At the rSCAN level, AlYN<sub>2</sub> [P4/mmm, tetragonal] shows a harmonic mean of the directional hole effective masses of 0.287 m₀.

According to MS2, HgCdSSe [Pmm2, orthorhombic] has an average volume per atom of 27.3 Å³/atom.

At the DFT-LDA level, NiPd<sub>2</sub>Mn [Pmm2, orthorhombic] shows a calculated energy band gap of 0.00 eV.

According to MACE-MPA-0 (machine-learned potential), Ni4In5Ga3 [P-43m] has a polycrystalline longitudinal sound velocity of 3.893 km s⁻¹, a polycrystalline transverse sound velocity of 1.937 km s⁻¹ and a Debye temperature from elastic constants of 244.1 K.

According to GGA-PBE, AlInSc<sub>2</sub>O<sub>6</sub> [R3, rhombohedral] (remark: without LO-TO splitting) has a top zone-centre optical mode of 628 cm-1.

According to GGA-PBEsol, InSc<sub>2</sub>Y<sub>2</sub>N<sub>5</sub> [R3m, rhombohedral] has a harmonic mean of the directional hole effective masses of 0.413 m₀.

According to GGA-PBEsol, anti-CdI2-type Ti2O [P-3m1] has a density of states N(E) averaged over approximately E<sub>F</sub> ± 0.2 eV of 0.367 states/eV per atom, a mean Fermi speed of 3.619 10⁵ m/s, a Drude plasma energy ħω_p averaged over directions of 3.611 eV, a Drude ħω_p (ab-plane component) of 2.962 eV, an intraband plasma frequency ω<sub>p</sub> (E ∥ c) of 4.644 eV and a direction-averaged ρλ of 16.38 10⁻¹⁶ Ω m².

According to GGA-PBEsol, Mn<sub>2</sub>Ta Laves phase ((0001) biaxial strain, ε = +1.6%) has a lattice parameter along the a axis of 4.823 Å, a c-axis lattice parameter of 7.682 Å, a crystal density of 12.48 g/cm3, an average nearest-neighbour interatomic distance of 2.484 Å, a shortest Mn–neighbor distance in the first coordination shell of 2.335 Å and a maximum distance from Mn to its first-shell neighbors of 2.488 Å. Measurements on unstrained Mn2Ta (MgZn2 type (C14), P63/mmc) find a = 4.86, c = 7.94 Å.

According to DFT-LDA, rosiaite-type NiSb<sub>2</sub>O<sub>6</sub> has a magnetization M of 0.22 μB per atom.

According to RPBE, SnSiGe<sub>2</sub>O<sub>8</sub> [C2/c, monoclinic] has an effective mass of electrons of 0.28 m₀.

At the DFT-LDA level, defect chalcopyrite CdGa2Se4 [I-4] (+3% biaxial strain in the (001) plane) shows an average volume per atom of 25.1 Å³/atom. Experimentally, unstrained CdGa2Se4 (I-4) has a volume of 25.28 Å³/atom (diffraction).

According to MS2, VTiLa<sub>2</sub>O<sub>6</sub> [Fm-3m, cubic] (remark: doubtful: it includes the strain energy of another functional's geometry) has an enthalpy of formation of -3.27 eV atom⁻¹.